Q: What does PBEsol give for NdLa (R-3m) (+1.5% equibiaxial strain in (0001))?
A: The magnetic moment is 2.06 μB per atom.

Task: estimate the vdW-DF-cx result for WMoCo2Al4 (Pmm2) (+1% biaxial strain in the (001) plane, other dimensions held) (remark: not the ground state).
Answer: magnetic moment 0.11 μB per atom

Q: What does PBE give for K2AgNiF6 (Fm-3m)?
A: The magnetic moment is 0.10 μB per atom.

Q: What does PBE give for Mn3CuAs2 (Pnma)?
A: The magnetic moment is 1.29 μB per atom.

Task: estimate the PBEsol result for La2Ru3Fe3Si4 (P2/m) (-1.5% uniaxial strain along [010]).
Answer: magnetic moment 0.31 μB per atom

Q: What does LDA give for ReSeTe (P-3m1) (remark: doubtful: it relaxed to a cell whose proportions differ from the given one's by over 8%)?
A: The magnetic moment is 0.00 μB per atom.

Task: estimate the r2SCAN result for InNi3F7 (Imma).
Answer: magnetic moment 0.00 μB per atom

Q: What does PBE give for VMo2As (I-42m)?
A: The magnetic moment is 0.00 μB per atom.

Q: What does rSCAN give for Hf2VSe3Te3 (P3m1)?
A: The magnetic moment is 0.14 μB per atom.

Task: estimate the revPBE result for ZrVN2 (Imm2).
Answer: magnetic moment 0.21 μB per atom

Task: estimate the r2SCAN result for Fe2AsBr (P-6m2).
Answer: magnetic moment 1.45 μB per atom

Task: estimate the PBEsol result for B2 CoFe.
Answer: magnetic moment 2.22 μB per atom
In the lab, it shows a saturation moment per atom of 2.5 μB (ordered CsCl type, 298 K, atomically ordered, approximate value).

Q: What does PBE+D3(BJ) give for V4SSe7 (P3m1) (lattice fixed to that of Nb4SSe7)?
A: The magnetic moment is 0.29 μB per atom.

Task: estimate the r2SCAN result for SrNi2Al2O6 (I4/mcm).
Answer: magnetic moment 0.00 μB per atom

Q: What does PBEsol give for MnSn (P213)?
A: The magnetic moment is 1.11 μB per atom.

Q: What does PBE+U give for Zn3InMnO6 (Cm)?
A: The magnetic moment is 0.00 μB per atom.

Task: estimate the BLYP result for Nb2MoVO8 (Pm) (-2% uniaxial strain along [100]).
Answer: magnetic moment 0.15 μB per atom

Q: What does AM05 give for L10 CoPt (P4/mmm)?
A: The magnetic moment is 1.14 μB per atom.
Measurements on it find a net moment of 1.2 μB/atom.

Task: estimate the HSE06 result for MgCr2O4 (magnesium chromite) (I41/amd) (+3% equibiaxial strain in (001)).
Answer: magnetic moment 0.00 μB per atom

Q: What does PBE+U give for K2SrMn2F8 (R-3m)?
A: The magnetic moment is 0.00 μB per atom.

Q: What does PBE give for zircon-type gadolinium orthovanadate (-1% equibiaxial strain in (110))?
A: The magnetic moment is 1.17 μB per atom.

Task: estimate the AM05 result for Cr2S3 (dichromium trisulfide) (R-3).
Answer: magnetic moment 0.00 μB per atom

Q: What does PBEsol give for MgMnO2 (C2/m)?
A: The magnetic moment is 0.00 μB per atom.

Q: What does PBE give for MnTe (P63/mmc) (at 3 GPa)?
A: The magnetic moment is 1.96 μB per atom.

Task: estimate the PBE result for a sheet of Mn2S2Se (remark: doubtful).
Answer: magnetic moment 1.60 μB per atom

Q: What does r2SCAN give for Ru2FeBi (Fm-3m)?
A: The magnetic moment is 1.19 μB per atom.

Q: What does r2SCAN give for Ag2NiVF7 (Imma)?
A: The magnetic moment is 0.00 μB per atom.

Q: What does r2SCAN give for CrAs (P63/mmc)?
A: The magnetic moment is 1.52 μB per atom.
In the lab, CrAs (zincblende, F-43m) shows a saturation moment per atom of 1.5 μB (film, 300 K, epitaxial on GaAs(001), field in plane, SQUID magnetometry).

Q: What does PBE+D3(BJ) give for MoReTe4 (P-6m2)?
A: The magnetic moment is 0.09 μB per atom.

Task: estimate the PBE result for RuIr2NbO8 (Cmm2) (-1.6% uniaxial strain along [001]).
Answer: magnetic moment 0.00 μB per atom

Q: What does r2SCAN give for CsCrAs2O7 (P-1)?
A: The magnetic moment is 0.27 μB per atom.

Task: estimate the PBE result for Re2FeCu (Pmm2) (under uniaxial strain of -1.2% in the [001] direction).
Answer: magnetic moment 0.36 μB per atom